Simulation summary

formula & space group & case & functional & remark & result & measured \\
\hline
LuYAl2O6 & P4/mmm & - & DFT-PBE & - & calculated minimum direct energy gap 3.249 eV & - \\
Hf2Zr2AuCu & C2/m & -4.5% biaxial strain in the (010) plane, other dimensions held & DFT-PBEsol & - & density of states within about 0.2 eV of the Fermi energy 0.556 states/eV per atom; E_strain 80.70 meV atom⁻¹; half-trace of the in-plane stress tensor (compression negative) -16.25 GPa & - \\
half-Heusler LiInSn & - & - & DFT-r2SCAN & - & formation enthalpy -0.30 eV per atom & - \\
cubic sodium tantalum oxide & - & - & GW (G0W0@PBE) & - & calculated minimum direct energy gap 4.394 eV & NaTaO3 (orthorhombic perovskite, Pnma): band gap = 4.0 eV \\
Mg2CdZnS4 & Pm & - & DFT-PBEsol & without LO-TO splitting & ω_max(Γ) 360 cm⁻¹ & - \\
MgGeN2 & P3m1 & - & DFT-PBEsol & - & calculated band-gap energy 0.19 eV & MgGeN2 (Pna21): band gap = 4.28 eV (film, optical transmittance) \\
Cs6OBr4 & R-3c & +1.6% biaxial strain in the (0001) plane & DFT-PBE & - & volume per atom 46.4 Å^3/atom & - \\
TiTa & Cmmm & - & rSCAN & - & density of states within about 0.2 eV of the Fermi energy 1.608 states/eV per atom; mean Fermi velocity ⟨vF⟩ 3.735 10⁵ m/s & - \\
ordered ZnSi0.5Ge0.5Sb2 & Pc & - & DFT-r2SCAN & - & formation enthalpy -0.02 eV per atom & - \\
Y3ScIn4Ga4N12 & P3m1 & - & DFT-PBE & - & harmonic mean of the directional hole effective masses 0.706 m_0 & - \\
PdAsSe & Immm & at 20 GPa & PBE+D3(BJ) & - & volume per atom 15.6 Å^3/atom & PdAsSe (P213) at ambient pressure: volume = 18.87 Å³/atom (diffraction) \\
Gd3Pd20As6 & Fm-3m & - & PBE+U & - & magnetization M 0.74 Bohr magnetons per atom & - \\
GeSi7 & Pm & - & DFT-PBEsol & - & volume per atom 20.3 Å^3/atom & - \\
magnesium diselenite & C2/c & -2.4% uniaxial strain along [001] & DFT-PBEsol & - & volume per atom 13.0 Å^3/atom & - \\
ScAl2 & Fd-3m & on the lattice of ErAl2 & DFT-PBEsol & - & polycrystalline longitudinal sound velocity 6.816 km/s; polycrystalline transverse sound velocity 4.342 km/s; Debye temperature from elastic constants 526.1 K & - \\
fcc cobalt metal & - & - & DFT-r2SCAN & - & density of states within about 0.2 eV of the Fermi energy 0.643 states/eV per atom; mean Fermi velocity ⟨vF⟩ 5.488 10⁵ m/s; spin polarization around the Fermi energy -59.78 %; polycrystalline shear modulus in the Voigt-Reuss-Hill approximation 106.9 GPa; isotropic Young's modulus in the Voigt–Reuss–Hill (VRH) scheme 273.8 GPa; C11 281.9 GPa & Young's modulus = 199.7 GPa (β (fcc), 298 K), C11 = 225 GPa (298 K); Co (P63/mmc): shear modulus = 79.3 GPa \\